Simulation summary

Ni2V4O9 (space group Cc) by r²SCAN+U (remark: without LO-TO splitting) -> top zone-centre optical mode 677 cm⁻¹
rutile tin dioxide (space group P4_2/mnm, tetragonal) by r²SCANh (remark: without LO-TO splitting) -> top zone-centre optical mode 782 cm⁻¹ [measured: highest zone-centre phonon = 776 cm⁻¹ (rutile, single crystal, B2g, Raman)]
pseudobrookite-type Sc2TiO5 by r²SCAN (remark: without LO-TO splitting) -> top zone-centre optical mode 780 cm⁻¹
fingerite (Cu11V6O26) by r²SCAN+U (remark: without LO-TO splitting) -> top zone-centre optical mode 959 cm⁻¹
orthorhombic Pb3O4 (lead(II,IV) oxide) (space group Pbam, orthorhombic) by r²SCAN (remark: without LO-TO splitting) -> top zone-centre optical mode 516 cm⁻¹ [measured: Pb3O4 (minium, P42/mbc): highest zone-centre phonon = 548 cm⁻¹ (powder, 295 K, micro-Raman)]
cubic InAl3As4 (space group P-43m, cubic) by r²SCANh (remark: without LO-TO splitting) -> top zone-centre optical mode 373 cm⁻¹
monoclinic Ca2ScRuO6 (space group P2_1/c, monoclinic) by r²SCAN (remark: without LO-TO splitting) -> top zone-centre optical mode 764 cm⁻¹
Mg3ZnS4 (space group P-43m) by r²SCAN (remark: without LO-TO splitting) -> top zone-centre optical mode 346 cm⁻¹
triclinic AgZn3GaS5 (space group P1, triclinic) by HSE (remark: without LO-TO splitting) -> top zone-centre optical mode 369 cm⁻¹
cubic In3AlSb4 (space group P-43m, cubic) by r²SCAN+rVV10 (remark: without LO-TO splitting) -> top zone-centre optical mode 296 cm⁻¹
hexagonal Ba3ZnTiWO9 (space group P6_3mc, hexagonal) by r²SCANh (remark: without LO-TO splitting) -> top zone-centre optical mode 845 cm⁻¹
monoclinic Cu2ZnSiSe3S (space group Cm, monoclinic) by r²SCANh (remark: without LO-TO splitting) -> top zone-centre optical mode 468 cm⁻¹
monoclinic HfSi2O6 (space group C2/c, monoclinic) by r²SCAN (remark: without LO-TO splitting) -> top zone-centre optical mode 1146 cm⁻¹
cubic calcium metasilicate perovskite (space group Pm-3m, cubic) by r²SCAN0 (remark: without LO-TO splitting) -> top zone-centre optical mode 767 cm⁻¹
Rb2VO3 (space group Cmcm) by r²SCAN+U (remark: without LO-TO splitting) -> top zone-centre optical mode 833 cm⁻¹
Al4B6O15 (space group R3) by r²SCAN0 (remark: without LO-TO splitting) -> top zone-centre optical mode 1461 cm⁻¹
ν-dysprosium borate by r²SCAN0 (remark: without LO-TO splitting) -> top zone-centre optical mode 1409 cm⁻¹
monoclinic Zr3TiGe4O12 (space group Pm, monoclinic) by HSE (remark: without LO-TO splitting) -> top zone-centre optical mode 785 cm⁻¹
SrRu2O6 (space group P-31m) by r²SCAN (remark: without LO-TO splitting) -> top zone-centre optical mode 650 cm⁻¹ [measured: highest zone-centre phonon = 632.5 cm⁻¹ (layered hexagonal, Ru honeycomb, powder, 300 K, polarized Raman)]
tetragonal Cd3MnTe4 (space group I-42m, tetragonal) by r²SCAN (remark: without LO-TO splitting) -> top zone-centre optical mode 185 cm⁻¹
HfO2 (space group P42/nmc) by r²SCAN (remark: without LO-TO splitting) -> top zone-centre optical mode 676 cm⁻¹ [measured: HfO2 (monoclinic, P21/c): highest zone-centre phonon = 774 cm⁻¹ (highest Raman-active mode, Raman spectroscopy)]
zircon-type scandium vanadate (space group I4_1/amd, tetragonal) by r²SCANh (remark: without LO-TO splitting) -> top zone-centre optical mode 959 cm⁻¹ [measured: highest zone-centre phonon = 914.2 cm⁻¹ (powder, Raman)]
hexagonal InAlO3 (space group P6_3/mmc, hexagonal) by HSEsol (remark: without LO-TO splitting) -> top zone-centre optical mode 804 cm⁻¹
KSbO3 (space group R-3) by r²SCANh (remark: without LO-TO splitting) -> top zone-centre optical mode 673 cm⁻¹